DFT results

PET-MAD-S 1.6 (machine-learned potential) run on MgRuSn4 (I4/mcm), substitutional cadmium on the magnesium site, 1 out of 4 finished: substitutional energy = 0.89 eV
HSE03 run on calcium diantimonide, (010)-cut slab, ≈9 Å thick, Ca → Eu substitution at the outermost Ca sites finished: net magnetization = 1.15 μB/atom
MACE-MPA-0 (machine-learned potential) run on Ni2GeSi (Pmn21) finished: volume per atom = 12.8 Å³ per atom
Tersoff (force field) run on zinc-blende gallium nitride (110) (F-43m), 11.1 Å thin film finished: E_surf = 2.04 J/m²
DFT (PBEsol) run on HfZrTi2O8 (I-4) finished: theoretical bandgap = 3.16 eV
DFT (LDA) run on Bi2SeS2 (Pm) finished: theoretical bandgap = 0.34 eV
DFT (PBEsol) run on zinc-blende ZnSe (F-43m), (110) surface, 6.1 Å film finished: theoretical bandgap = 1.93 eV; vs observed: bulk ZnSe (F-43m): band gap = 2.8 eV (0 K)
MACE-MPA-0 (machine-learned potential) run on AlGaPAs (Pmc2_1) finished: energy relative to the composition-weighted average of Al2PAs and Ga2PAs in their Pmc21 forms = -2.183 meV per atom
DFT (r2SCAN) run on Al4N3P (P3m1) finished: theoretical bandgap = 0.00 eV
optB88-vdW run on TiSn2S6 (C2/m), atomically thin sheet, 1L finished: electron affinity χ = 6.12 eV
DFT (PBEsol) run on rhombohedral germanium selenide (11-20), 3.9 Å thin film finished: mean nearest-neighbour distance = 2.568 Å, distance between the top and bottom atomic planes of the slab = 1.724 Å, smallest interatomic separation = 2.568 Å
DFT (PBEsol) run on Fe2GeS2Se (Pc), (010) surface, 5.6 Å film (remark: doubtful) finished: E_surf = 1.42 J/m²
DFT (LDA) run on Zn2AsBr (R3m), (11-20) surface, 4.1 Å film finished: E_surf = 0.30 J/m²
r²SCAN+D3(BJ)-ATM run on HfSiO4 (Cmmm) finished: volume per atom = 10.1 Å³ per atom; vs observed: HfSiO4 (I41/amd): volume = 10.73 Å³/atom (diffraction)
MACE-MPA-0 (machine-learned potential) run on PtPdSi2 (Pmn2_1) finished: bulk modulus = 165 GPa
PBE+D3(BJ) run on NaTl (Pm-3m), (110) surface, 10.9 Å film finished: vacuum work function = 2.94 eV
DFT (r2SCAN) run on Hg2SSe (11-20) (P3m1), 8.5 Å thin film finished: ionization potential = 5.68 eV
AM05 run on Mn2NiPd3Ge3 (Amm2) finished: N(E) within ~0.4 eV of EF = 0.566 states/eV per atom, spin polarisation of the electronic states near the Fermi level = -43.28 %, max. atomic spin moment ms = 3.291 μB
rev-vdW-DF2 run on Hf3Ge2 (100) (P4/mbm), 10.6 Å thin film finished: N(E) within ~0.2 eV of EF = 0.876 states/eV per atom
PET-OMAD-S (machine-learned potential) run on Hg2Zn8SeS5Te4 (R3m) finished: arithmetic mean of the Voigt and Reuss shear moduli = 22.00 GPa, modulus of elasticity (Hill average) = 58.43 GPa, elastic stiffness constant C11 = 85.04 GPa, elastic stiffness constant C12 = 38.43 GPa, elastic stiffness constant C13 = 37.99 GPa, elastic stiffness constant C33 = 113.8 GPa
PET-MAD-S 1.6 (machine-learned potential) run on Be2Li (Fd-3m), neutral lithium-on-beryllium antisite, 48-site supercell, μ_Be at the Be-rich limit finished: defect formation energy = 0.56 eV
Stillinger-Weber (force field) run on Cd4Se3S (P-43m) finished: bulk modulus = 55 GPa
DFT (r2SCAN) run on ZrTiN2 (P-6m2), (11-20) surface, 9.2 Å film finished: vacuum work function = 3.68 eV
PBE+D3(BJ) run on W3TaS7Se (P3m1), P substituting for S (site 5 of 7), 4.76% P finished: unit cell dimension a = 3.207 Å, lattice parameter c = 24.23 Å, average distance from the dopant site to its 3 nearest neighbors = 2.458 Å, volume change per atom = -0.066 %